DFT results

[WC] orthorhombic SnSi2Ge3 in No. 36, (010)-oriented surface, film thickness: 10.5 Å, termination: H: VBM depth below vacuum = 3.84 eV
[SG4] monoclinic hafnium disilicide (HfSi2) in No. 15, Be_Si (next to 4 Hf and 4 Si), site fraction 1/20: average DOS within approximately ±0.4 eV of the Fermi level = 0.206 states/eV per atom
[r²SCAN+D3(BJ)] tetragonal CaLa2InO in No. 123, neutral In_La, 30-atom supercell, referenced to the pure elements: energy of formation = 1.61 eV
[r²SCAN+D3(BJ)] monoclinic Mo2VSe5Te in No. 8, free-standing 2D crystal, thickness of 2 layers (remark: doubtful): electron work function = 5.52 eV
[WC] cubic ScTaCr4 in No. 216 (remark: doubtful: it includes the strain energy of another functional's geometry): ΔHf = -0.02 eV per atom
[r²SCAN+rVV10] triclinic Nb2WMoSe8 in No. 1, neutral V_Nb (site 1 of 2), 24-atom supercell, referenced to the pure elements: energy of formation = 5.28 eV
[PBEsol] tetragonal LaPt2SnP in No. 129, (110)-oriented surface, 8.9 Å thin film: average DOS within approximately ±0.2 eV of the Fermi level = 0.602 states/eV per atom
[LDA] kusachiite (bismuth cuprate), Se_O, site fraction 1/16 (remark: not the ground state; doubtful: it includes the strain energy of another functional's geometry): substitution energy E_sub = 3.02 eV
[PBEsol] hexagonal LaNi4Au in No. 187, neutral V_Ni (8-fold site), 36-atom host supercell: average outward relaxation of the first-neighbor shell around the defect = 0.016 Å, max. displacement of host atoms = 0.150 Å
[mBJ] CaBiSbO4 in C2/m: calculated Eg = 3.23 eV
[PBEsol] cubic HfCo2 in No. 227, Ni_Co, site fraction 1/16: a = 6.766 Å, ⟨dNN⟩ (dopant site, 6-fold coordination) = 2.402 Å, ΔV_atom/V_atom = 0.405 %
[HSE12] tetragonal BaCuAlSi2 in No. 119, Sn_Si, site fraction 1/10: average DOS within approximately ±0.4 eV of the Fermi level = 0.163 states/eV per atom
[PET-OMat-S (machine-learned potential)] hexagonal YIr3AlB in No. 194: ΔHf = -0.57 eV per atom
[r2SCAN] orthorhombic Al8PAs6Sb in No. 25, Si_P, site fraction 1/4: a = 8.107 Å, unit-cell edge length b = 8.039 Å, lattice parameter c = 5.747 Å, ⟨dNN⟩ (dopant site, 4-fold coordination) = 2.454 Å, ΔV_atom/V_atom = 0.389 %
[HISS+SOC] cubic ScPdAuZn in No. 216, (110)-oriented surface, 13.5 Å thin film: calculated Eg = 0.00 eV
[HSE06] tetragonal MgLaZn2In in No. 119, (100)-oriented surface, 6.6 Å thin film: calculated Eg = 0.00 eV
[HSE06+SOC] chalcopyrite zinc tin diphosphide, Mo_Sn, site fraction 1/10 (remark: doubtful: a hybrid seldom loses a moment, so this one has probably kept a false state from its start): calculated largest Eg near the Fermi energy = 0.915 eV, calculated HOMO-LUMO gap = 0.915 eV, cell spin magnetic moment = 0.000 μB, maximum spin magnetic moment on a single atom = 0.005 μB [observed: undoped ZnSnP2 (I-42d): band gap 1.66 eV]
[r2SCAN] monoclinic YSnF7 in No. 4, La_Y, site fraction 1/4 (remark: doubtful: it includes the strain energy of another functional's geometry): substitution energy E_sub = 0.16 eV
[PBEsol] cubic Mn4Co8Zn3In in No. 221: bulk elastic modulus = 203 GPa
[r²SCAN+SOC] hexagonal Ti6ZnBi in No. 187, Ag_Bi, site fraction 1/6 (remark: doubtful: the average over energy may be far from the value at the Fermi level itself, and can even change the other way): average DOS within approximately ±0.4 eV of the Fermi level = 1.087 states/eV per atom
[r²SCAN+rVV10+SOC] NaCl-type tin(II) selenide: calculated largest Eg near the Fermi energy = 0.225 eV, calculated HOMO-LUMO gap = 0.225 eV [observed: SnSe (Pnma): band gap 0.9 eV (approximate)]
[r2SCAN] tetragonal dilithium oxide (Li2O) in No. 136, (110)-oriented surface, 12.1 Å thin film: VBM depth below vacuum = 3.24 eV
[HSE06] GeI2 in R-3m: calculated Eg = 2.59 eV [observed: GeI2 (P-3m1): band gap 2.59 eV (optical measurement)]
[LDA] monoclinic Na2HSI in No. 11, P_S, site fraction 1/8 (remark: doubtful: differences from other cells or methods may come from unequal k-meshes, smearings or other settings): maximum spin magnetic moment on a single atom = 0.320 μB